Simulation summary

Calculations on chalcopyrite CuAlSe2 (-1% [001] uniaxial strain) with SevenNet-l3i5 (machine-learned potential) yield a V/N of 22.1 Å³ per atom. When unstrained CuAlSe2 (I-42d) is measured, the volume is 21.54 Å³/atom (diffraction).
Calculations on HfAlGa2 (space group P4/mmm, no. 123) with r2SCAN yield a V/N of 16.7 Å³ per atom.
Calculations on MgAl2GeO6 (space group P-3m1) with HSE06+D3 yield a V/N of 10.5 Å³ per atom.
Calculations on Ga2Al2B3P7 (space group R3m) with MACE-MPA-0 (machine-learned potential) yield a V/N of 16.6 Å³ per atom.